{"formula": "rhombohedral Ga5 In2 P3 Sb4", "sg": "R3m", "xc": "r²SCAN", "atomic volume [Å³/atom]": 26.7}
{"formula": "rhombohedral K1 Li1 Na1 Sb1", "sg": "R3m", "xc": "HSEsol", "calculated E_g^dir [eV]": 0.710}
{"formula": "monoclinic ordered Cd0.25Hg0.5Zn0.25S0.75Se0.25", "sg": "Pm", "xc": "HSE06", "atomic volume [Å³/atom]": 25.0}
{"formula": "monoclinic As2 Ga4 N1 P1", "sg": "Pm", "xc": "MACE-MPA-0 (machine-learned potential)", "atomic volume [Å³/atom]": 19.7}
{"formula": "trigonal C1 Mo1 N4 Nb4", "sg": "P3m1", "xc": "WC", "density of states within about 0.2 eV of the Fermi energy [states/eV per atom]": 0.238}
{"formula": "cubic Al2 Pd1 Pt1", "sg": "Fm-3m", "xc": "TM", "density of states within about 0.2 eV of the Fermi energy [states/eV per atom]": 0.326, "⟨v_F⟩ [10⁵ m/s]": 9.772}
{"formula": "monoclinic yttrium niobate (YNbO4)", "sg": "C2/m", "xc": "HSE06", "calculated band gap [eV]": 4.87, "lab value": "YNbO4 (C2/c): optical gap = 4.4 eV (at an unstated temperature, from Tauc plots of transmittance, on a single crystal)"}
{"formula": "orthorhombic Ba2 O3 Sc1", "sg": "Immm", "case": "+1.5% uniaxial strain parallel to [001]", "xc": "HSE06", "calculated band gap [eV]": 0.00}
{"formula": "trigonal ordered In0.5Al0.5P", "sg": "P3m1", "case": "biaxially strained by +3% in the (0001) plane", "xc": "DD-RSH-CAM", "calculated band gap [eV]": 2.02, "lab value": "In0.5Al0.5P (zincblende random alloy, F-43m): smallest direct gap = 2.6 eV (film, low-temperature optical absorption)"}
{"formula": "rock-salt ThN", "sg": "Fm-3m", "xc": "r²SCAN", "density of states within about 0.2 eV of the Fermi energy [states/eV per atom]": 0.475, "⟨v_F⟩ [10⁵ m/s]": 7.289, "G_H [GPa]": 90.87, "VRH Young's modulus [GPa]": 234.6, "second-order elastic constant C11 [GPa]": 340.1, "second-order elastic constant C12 [GPa]": 110.6}
{"formula": "Sc3Ir3Co3Al2In", "sg": "Imm2", "xc": "PBEsol", "atomic volume [Å³/atom]": 14.4}
{"formula": "tetragonal Ir1 Mo1 V2", "sg": "P4/mmm", "xc": "PBEsol", "bulk modulus [GPa]": 271}
{"formula": "orthorhombic Au1 Si1", "sg": "Pnma", "case": "keeping the AuAl lattice", "xc": "r²SCAN", "lowest optical-branch frequency at the BZ center (negative for an imaginary mode) [cm-1]": 19.66}
{"formula": "tetragonal Mo1 Ru4 Y3", "sg": "P4/mmm", "xc": "PBEsol", "second-order elastic constant C33 [GPa]": 223.8, "second-order elastic constant C44 [GPa]": 52.67, "polycrystalline Poisson's ratio ν (Hill average)": 0.333, "longitudinal wave speed c_L in a polycrystal [km/s]": 4.976, "transverse wave speed c_T in a polycrystalline solid [km/s]": 2.487, "θ_D from elastic constants [K]": 318.8}
{"formula": "monoclinic ordered Cd0.25Hg0.5Zn0.25S", "sg": "Cm", "case": "-0.5% uniaxial strain parallel to [100]", "xc": "PBEsol", "lowest optical-branch frequency at the BZ center (negative for an imaginary mode) [cm-1]": 23.37}
{"formula": "8H-ZnS", "sg": "P63mc", "case": "+0.8% biaxial strain in the (11-20) plane", "xc": "vdW-DF-C09", "atomic volume [Å³/atom]": 19.9, "lab value": "unstrained ZnS (8-layer polytype, P63mc): volume = 19.71 Å³/atom (diffraction)"}
{"formula": "monoclinic nickel tungstate (NiWO4)", "sg": "P2/c", "xc": "optB88-vdW", "remark": "not the ground state", "maximum site-projected spin moment [μ_B]": 1.561, "lab value": "ordered moment = 2.25 μB (single crystal, for Ni, single-crystal neutron diffraction)"}
{"formula": "orthorhombic Ir3 Mg1", "sg": "Imm2", "case": "ε_biax = -2.25% in the (001) plane, all other strains zero", "xc": "HSE06", "density of states within about 0.2 eV of the Fermi energy [states/eV per atom]": 0.326, "⟨v_F⟩ [10⁵ m/s]": 7.643, "ΔE vs. the undeformed cell [meV/atom]": 32.48, "average in-plane stress (σ_xx + σ_yy)/2 (tensile > 0) [GPa]": -17.31}
{"formula": "Si4GeSn3", "sg": "Amm2", "xc": "rev-vdW-DF2", "calculated band gap [eV]": 0.00}
{"formula": "Cu3TaS3Te", "sg": "R3m", "xc": "PBEsol", "one-third of the trace of the high-frequency dielectric tensor": 7.437, "orientationally averaged refractive index in the long-wavelength limit": 2.727}
{"formula": "trigonal C1 Si1 Sn1", "sg": "P-3m1", "case": "-3% uniaxial strain parallel to [1-100]", "xc": "HSE06", "remark": "doubtful", "calculated band gap [eV]": 0.24}
{"formula": "orthorhombic Ge3 Hf1 O8", "sg": "Cmmm", "xc": "DD-RSH-CAM", "calculated E_g^dir [eV]": 5.350}
{"formula": "tetragonal Be1 Mn1 O4 Zn2", "sg": "I-42m", "xc": "r2SCAN+rVV10", "hole eff. mass (directional harmonic avg.) [mₑ]": 2.798, "maximum site-projected spin moment [μ_B]": 4.164}
{"formula": "NiGe", "sg": "P213", "xc": "PBEsol", "lowest optical-branch frequency at the BZ center (negative for an imaginary mode) [cm-1]": 81.89}